Computed values

compound & symmetry & system & experiment & method & atomic volume [Å³/atom] \\
\hline
body-centered tetragonal tin & I4/mmm & - & volume 29.51 Å³/atom (diffraction) & r2SCAN+SOC & 27.2 \\
ordered CdS$_{0.5}$Se$_{0.5}$ & P3m1 & +2.25% equibiaxial strain in (0001) & - & Stillinger-Weber (force field) & 27.1 \\
VCoAs$_{2}$ & Pmn2$_{1}$ & - & - & MACE-MPA-0 (machine-learned potential) & 14.7 \\
ZnMg$_{2}$O$_{3}$ & P$\bar{3}$m1 & -3% uniaxial strain parallel to [0001] & - & rigid-ion Morse (force field) & 9.2 \\
SiTeO$_{4}$ & Cmmm & - & - & PET-OMAD-S+D3(BJ) (machine-learned potential) & 11.0 \\
CuAgCl$_{2}$ & P3m1 & +2.4% equibiaxial strain in (0001) & - & GFN1-xTB (tight binding) & 24.2 \\
hexagonal Na3Sb & P63/mmc & - & volume 29.48 Å³/atom (diffraction) & PBE+D2 & 27.2 \\
AlRhLi$_{2}$ & F$\bar{4}$3m & +2.4% uniaxial strain parallel to [110] & unstrained AlRhLi2 (F-43m): volume 13.57 Å³/atom (diffraction) & vdW-DF & 14.3 \\
Fe$_{3}$Mn & R$\bar{3}$m & -0.5% equibiaxial strain in (11$\bar{2}$0) & - & PET-OMat-S (machine-learned potential) & 11.1 \\
In$_{3}$Cu & P6$_{3}$/mmc & - & - & PBEsol & 21.7 \\
Al$_{4}$CuAu & I422 & - & - & EAM (force field) & 17.3 \\
silicon carbide & C2 & - & SiC (24-layer polytype, R3m): volume 10.37 Å³/atom (diffraction) & PET-OMat-S (machine-learned potential) & 10.9 \\
ordered ZnS$_{0.5}$Se$_{0.5}$ & R$\bar{3}$m & - & - & PET-OMAD-S (machine-learned potential) & 17.1 \\
Ni$_{8}$PtMn$_{3}$ & P4/mmm & +1.2% equibiaxial strain in (001) & - & PET-OMat-S (machine-learned potential) & 11.8 \\
ordered Al$_{0.5}$Ga$_{1.5}$O$_{3}$ & Cm & - & - & PET-MAD-S 1.6 (machine-learned potential) & 10.2 \\
lithium & Fm$\bar{3}$m & - & volume 21.35 Å³/atom (diffraction) & revPBE & 21.1 \\